DFT results

According to PBEsol, AgHg2GaS4 (Pmn21) has a calculated band gap Eg of 0.19 eV. At the PET-OMat-S (machine-learned potential) level, Ru3NiSi4 (Pm) (-3.6% biaxial strain in the (100) plane) shows an E_strained − E_unstrained of 36.09 meV per atom and an average in-plane stress (tensile positive) of -12.49 GPa. According to PBEsol, In5Sb4Bi (Imm2) (-0.75% biaxial strain in the (001) plane) has an a-axis lattice constant of 4.623 angstrom, a b lattice parameter of 23.02 angstrom, a lattice parameter c of 6.591 angstrom, a crystal density of 6.013 g/cc, a nearest-neighbor distance averaged over all atoms of 2.825 angstrom and a minimum first-shell distance around In of 2.818 angstrom. According to TASK, AlGa2N3 (Cc, monoclinic) ([100] axis strained uniaxially by -0.5%) has a calculated band gap Eg of 3.78 eV. When AlGa2N3 (alloy, P63mc) is measured, the band gap is 4.09 eV (film, photoluminescence peak). According to vdW-DF-cx, GaAl2N2P (P21) (on the lattice of GaAl2N2As) (remark: doubtful) has a mh* (harmonic average over directions) of 0.458 m0. At the HSE06 level, Y2Sc2InN5 (I4mm, tetragonal) shows a calculated direct gap Eg,dir of 1.315 eV. According to PET-MAD-S 1.6 (machine-learned potential), Rb2NiTe2 (Immm, orthorhombic) ([100], [010] shear strain component = +4.5%) has an E_strained − E_unstrained of 3.839 meV per atom and a shear stress of 0.809 GPa. According to r2SCAN, InAlPSb (Pmm2) (+1.5% biaxial strain in the (010) plane, other dimensions held) has a nearest-neighbor distance averaged over all atoms of 2.557 angstrom, a minimum first-shell distance around In of 2.614 angstrom and a d_max from In to its first coordination shell of 2.798 angstrom. At the rSCAN level, phosphorus(III) chloride (R-3, rhombohedral) (1 GPa) shows an average electron effective mass of 1.64 m0. According to PET-OMat-S (machine-learned potential), Co3Cu (P-3m1, trigonal) ((11-20) plane strained biaxially by -1.5%) has a volume per atom of 10.9 Å3/atom. According to SevenNet-0 (machine-learned potential), InGa3As4 (Amm2, orthorhombic) (+4.5% biaxial strain parallel to (001), zero out-of-plane strain) has a lowest zone-center optical phonon frequency (negative if imaginary) of 59.43 cm-1. At the PBEsol level, MoPb2 (P6222, hexagonal) shows an arithmetic mean of the Voigt and Reuss shear moduli of 46.59 GPa, an E_VRH of 121.8 GPa, an elastic stiffness constant C11 of 151.9 GPa, an elastic stiffness constant C12 of 67.51 GPa, an elastic stiffness constant C13 of 77.00 GPa and an elastic stiffness constant C33 of 217.0 GPa. According to SevenNet-l3i5 (machine-learned potential), HfSn2TiO8 (C2/m, monoclinic) (remark: without LO-TO splitting) has a top zone-centre optical mode of 734 cm-1. According to r2SCAN, epsilon-iron monosilicide (P213, cubic) (remark: doubtful) has a mh* (harmonic average over directions) of 5.710 m0. According to PET-OMAD-S (machine-learned potential), LiAu2P2 (I4/mmm, tetragonal) has a formation energy from the elements of -0.12 eV/atom. At the r2SCAN level, MnTi3O4F6 (Fm-3m, cubic) shows a magnetic moment of 0.00 μ_B/atom. At the LDA level, Mo2SSe3 (P-6m2) shows an average electron effective mass of 0.67 m0. At the PBE level, LaBiAl2O6 (I-42m) (remark: doubtful) shows a mh* (harmonic average over directions) of 1.415 m0. According to GW (G₀W₀@PBE), tetragonal zirconium oxide ((110) plane strained biaxially by -3.6%) has a calculated direct gap Eg,dir of 5.228 eV. Experiment gives ZrO2 (tetragonal, P42/nmc) a smallest direct gap of 5.87 eV (film, nanostructure, 5 nm layers in Al2O3 nanolaminate, Al2O3 absorption subtracted, optical transmission and reflection). At the PBE level, Na2Bi2S3Se (Imm2, orthorhombic) ([010] axis strained uniaxially by -2.4%) shows an E_strained − E_unstrained of 5.834 meV per atom and a σ_uniaxial (tensile > 0) of -3.179 GPa. According to LDA (VWN), ScTaO4 (P-4m2) (at 10 GPa) has a calculated band gap Eg of 2.52 eV. According to r2SCAN, CdMnSeTe (Cm, monoclinic) has a maximum spin magnetic moment on a single atom of 4.166 Bohr magnetons. According to PBEsol, lithium orthotitanate (Cmcm, orthorhombic) ([001], [010] shear strain component = +2.25%) (remark: doubtful) has an average electron effective mass of 3.93 m0. According to vdW-DF-cx, Pb2Si6CGe7 (P3m1, trigonal) (0.5 GPa) has a DOS within ~0.4 eV of EF of 0.209 states/eV per atom.